NbVRu2 (P4/mmm), (110) surface, 4.1 Å film by hybrid DFT (HSE06) → vacuum work function 4.50 eV
Fe5Rh (C2/m), (100) surface, 4.3 Å film by hybrid DFT (HSE06) (remark: doubtful) → vacuum work function 3.30 eV
tetragonal Au1 Pt4 (1 0 1) surface (I4/m), thickness t = 10.0 Å by hybrid DFT (HSE06) → vacuum work function 5.19 eV
O1 Zr2, (010) surface slab, thickness: approx. 8 Å by MS1 → vacuum work function 3.73 eV
tetragonal Cr1 Cu8 (0 0 1) surface (I4/mmm), thickness t = 5.4 Å by DFT (r2SCAN) → vacuum work function 4.51 eV
monoclinic Mo5 V2 (1 0 0) surface (C2/m), thickness t = 9.6 Å by DFT (LDA) → vacuum work function 4.43 eV
tetragonal Ag3 Al1 Au4 (1 1 0) surface (P4/mmm), thickness t = 6.3 Å by DFT (PBEsol) → vacuum work function 4.73 eV
As2 Ba1 Ru2, (101) surface slab, ~8 Å thick, indexed on the ordered crystal's axes, outermost As replaced by Bi by DFT (PBEsol) → vacuum work function 4.18 eV
rhombohedral Cu1 In4 Pd2 (10-11) surface (R-3m), thickness t = 10.9 Å by HSEsol → vacuum work function 3.99 eV
Ca4PdIn (C2/c), (110) surface, 14.5 Å film by DFT (r2SCAN) → vacuum work function 3.27 eV
monoclinic Co1 Rh2 Se6 (1 0 0) surface (C2/m), thickness t = 9.1 Å by HISS → vacuum work function 5.33 eV
rhombohedral Se6 Ta1 Zr2 (R-3), two-dimensional crystal, layer number N = 1 by HSE06+D3(BJ) → vacuum work function 5.00 eV
tetragonal Al3 Pt4 Zn1 (1 0 0) surface (I4/mmm), thickness t = 6.0 Å by DFT (r2SCAN) → vacuum work function 4.82 eV
Ti2CF2 MXene, two-dimensional crystal, layer number N = 1 by mBEEF → vacuum work function 4.90 eV
orthorhombic Ag5 Bi1 Pd6 (0 1 0) surface (Cmmm), thickness t = 6.2 Å by DFT (PBEsol) → vacuum work function 4.95 eV
1T-tantalum disulfide, two-dimensional crystal, 5-layer-thick film by DFT (r2SCAN) → vacuum work function 5.11 eV [experimental value: TaS2 (P-3m1): work function = 5.2 eV]
cubic Hf1 Mn2 Nb1 (1 1 0) surface (Fm-3m), thickness t = 4.3 Å by DFT (r2SCAN) (remark: doubtful) → vacuum work function 4.11 eV
tetragonal Al2 Cu1 Ni3 (1 1 0) surface (P4/mmm), thickness t = 8.2 Å by v2-sregTM → vacuum work function 4.83 eV
Mg1 Sc3 Zn1, (010) surface slab, thickness ≈ 10 Å, indexed as {001} in the underlying tetragonal cell, Y substituted for the outermost Sc by hybrid DFT (HSE06) → vacuum work function 3.27 eV
orthorhombic Eu1 Li1 O2 (1 0 0) surface (Pnma), thickness t = 5.6 Å by DFT (PBEsol) → vacuum work function 3.85 eV
tetragonal Ni2 Ru1 Y3 (1 1 0) surface (P4/mmm), thickness t = 9.4 Å by SOGGA → vacuum work function 3.42 eV
InAlBP3 (Imm2), (010) surface, 5.5 Å film by TASK (remark: doubtful) → vacuum work function 4.99 eV
PtAg (R-3m), (10-11) surface, 9.6 Å film by HSEsol → vacuum work function 4.78 eV
Y3PdIn2Al3 (P-62m), (10-10) surface, 6.2 Å film by hybrid DFT (HSE06) → vacuum work function 3.44 eV